Calculated properties

We ran LDA (VWN) on a 2D sheet of YCl [R-3m, no. 166] (3L) (remark: doubtful: it includes the strain energy of another functional's geometry) and found that its energy of cleavage is 0.13 J m-2.
When LaAgO2 [R-3m, no. 166] is calculated with HSE06@PBE, the calculated min. direct gap is 4.442 eV.
When a neutral C vacancy (next to 3 Si and 1 Ti) in TiSiC2 [P3m1] (under -1.5% of biaxial strain in the (0001) plane (on the ordered crystal's own axes), 32-atom cell) is calculated with PBE0 (remark: doubtful), the total magnetization of the cell is 0.500 μB and the highest spin moment of any atom is 0.089 μB.
When Ta3Hf3Ti2Si8 [Pmm2, no. 25] is calculated with PET-OMat-S (machine-learned potential), the V/N is 16.4 Å³ per atom.
When a (11-20)-oriented Be2BiI surface [P3m1, no. 156] (4.1 Å thick film) is calculated with r2SCAN (remark: doubtful: the cells may differ in a second way, such as a distortion that only some of them made, so their differences needn't come from the stated change), the ionisation energy is 5.38 eV.
When L12 Ag3Mg is calculated with CHGNet 0.3.0 (machine-learned potential), the V/N is 18.1 Å³ per atom. Measurements on it find a volume of 17.34 Å³/atom (diffraction).
We ran PBE on rock-salt PbS and found that its V/N is 27.4 Å³ per atom. Measurements on PbS (Fm-3m) find a volume of 26.15 Å³/atom (diffraction).
When a (001)-oriented alpha-NaVO3 surface [C2/c, no. 15] (5.5 Å thick film) is calculated with MACE-MPA-0 (machine-learned potential), the specific surface energy is 0.42 J m-2.